Calculated properties

BiLi₇Se₂ (P6₃/mmc, No. 194) / r2SCAN / volume 19.4 Å³/atom
zinc-blende PbTe / r2SCAN+rVV10 / energy of formation -0.17 eV/atom; vs measured: PbTe (Fm-3m): formation enthalpy -70.6 kJ/mol (at 298 K)
CdCuLiSiSe₂S₂ (C2, No. 5) / r2SCAN+rVV10 / bulk modulus 56 GPa
Zn₇Mg₄O₁₁ (Cc, No. 9) / HSE06 / calculated least direct gap 3.41 eV